{"compound": "As1 Mg1 Na1", "space_group": "P4/nmm, no. 129", "system": "-1.5% [100] uniaxial strain", "method": "PBEsol", "remark": "without LO-TO splitting", "highest Γ-point phonon frequency [1/cm]": 314}
{"compound": "Na2GaBC2", "space_group": "P-6m2", "method": "SevenNet-0 (machine-learned potential)", "remark": "without LO-TO splitting", "highest Γ-point phonon frequency [1/cm]": 798}
{"compound": "AlSc2N3", "space_group": "P-3m1", "method": "PBE", "remark": "without LO-TO splitting", "highest Γ-point phonon frequency [1/cm]": 686}
{"compound": "B2 MgAg", "method": "PBE", "remark": "without LO-TO splitting", "highest Γ-point phonon frequency [1/cm]": 210}
{"compound": "Co2 Rh1 Ta1", "space_group": "P4/mmm, no. 123", "method": "r²SCAN+rVV10", "remark": "without LO-TO splitting", "highest Γ-point phonon frequency [1/cm]": 271}
{"compound": "B3 C1 Ir2", "space_group": "Pmn21, no. 31", "method": "PET-OMat-S (machine-learned potential)", "remark": "without LO-TO splitting", "highest Γ-point phonon frequency [1/cm]": 1019}
{"compound": "rubidium lead trifluoride", "space_group": "Pm-3m, no. 221", "system": "at 2 GPa", "method": "LDA", "remark": "doubtful; without LO-TO splitting", "highest Γ-point phonon frequency [1/cm]": 254}
{"compound": "indium(II) telluride", "space_group": "P63/mmc, no. 194", "method": "PBEsol+D3(BJ)", "remark": "without LO-TO splitting", "highest Γ-point phonon frequency [1/cm]": 216}
{"compound": "magnesium germanium nitride", "space_group": "R3m, no. 160", "system": "(0001)-plane biaxial strain: +2%, cell clamped out of plane", "method": "PET-OMAD-S (machine-learned potential)", "remark": "without LO-TO splitting", "highest Γ-point phonon frequency [1/cm]": 789}
{"compound": "ordered Mg0.875Zn0.125O", "space_group": "Cmmm, no. 65", "method": "PBEsol", "remark": "without LO-TO splitting", "highest Γ-point phonon frequency [1/cm]": 574}
{"compound": "Ag2 Ca1 Te4 Zr1", "space_group": "Cmm2, no. 35", "method": "SevenNet-l3i5 (machine-learned potential)", "remark": "without LO-TO splitting", "highest Γ-point phonon frequency [1/cm]": 177}
{"compound": "CdZnO2", "space_group": "P3m1", "system": "-0.75% biaxial strain in the (0001) plane", "method": "LDA", "remark": "without LO-TO splitting", "highest Γ-point phonon frequency [1/cm]": 570}
{"compound": "Ge6 Pb1 Sn1", "space_group": "Pm, no. 6", "method": "GFN1-xTB (tight binding)", "remark": "without LO-TO splitting", "highest Γ-point phonon frequency [1/cm]": 235}
{"compound": "Hf1 Mg3 O9 Sn2", "space_group": "P4/mmm, no. 123", "method": "SevenNet-l3i5 (machine-learned potential)", "remark": "without LO-TO splitting", "highest Γ-point phonon frequency [1/cm]": 843}
{"compound": "MgTaO3", "space_group": "Pm-3m", "method": "SevenNet-0 (machine-learned potential)", "remark": "without LO-TO splitting", "highest Γ-point phonon frequency [1/cm]": 586}
{"compound": "wurtzite GaP", "space_group": "P63mc", "system": "-0.5% uniaxial strain along [11-20]", "observed": "unstrained GaP (zincblende, F-43m): highest zone-centre phonon 365 cm⁻¹ (quoted experimental phonon frequency)", "method": "PBEsol", "remark": "without LO-TO splitting", "highest Γ-point phonon frequency [1/cm]": 367}
{"compound": "Cd1 P1 Se3", "system": "2D slab, +1% in-plane biaxial strain", "method": "r2SCAN", "remark": "doubtful; without LO-TO splitting", "highest Γ-point phonon frequency [1/cm]": 467}
{"compound": "Au1 Cl3 In2", "space_group": "P-3m1, no. 164", "method": "PBEsol", "remark": "without LO-TO splitting", "highest Γ-point phonon frequency [1/cm]": 184}
{"compound": "AlAg3", "space_group": "Pm-3m", "method": "EAM (force field)", "remark": "without LO-TO splitting", "highest Γ-point phonon frequency [1/cm]": 232}
{"compound": "Br1 F1 N2 Ti2", "system": "2D slab", "method": "PBEsol", "remark": "without LO-TO splitting", "highest Γ-point phonon frequency [1/cm]": 643}
{"compound": "Ag1 Cl6 Cs2 Sc1", "space_group": "Fm-3m, no. 225", "method": "optB88-vdW", "remark": "without LO-TO splitting", "highest Γ-point phonon frequency [1/cm]": 300}
{"compound": "2H delafossite copper aluminum dioxide", "system": "-1.5% [0001] uniaxial strain", "observed": "unstrained CuAlO2 (delafossite, R-3m): highest zone-centre phonon 767 cm⁻¹ (powder, Raman spectroscopy)", "method": "PBEsol", "remark": "without LO-TO splitting", "highest Γ-point phonon frequency [1/cm]": 848}
{"compound": "lanthanum yttriate", "space_group": "P-3m1, no. 164", "system": "biaxially strained by +1% in the (10-10) plane", "method": "r2SCAN", "remark": "without LO-TO splitting", "highest Γ-point phonon frequency [1/cm]": 545}
{"compound": "ordered Ta0.5Nb0.5P", "space_group": "Imm2, no. 44", "method": "PET-OMat-S+D3(BJ) (machine-learned potential)", "remark": "without LO-TO splitting", "highest Γ-point phonon frequency [1/cm]": 398}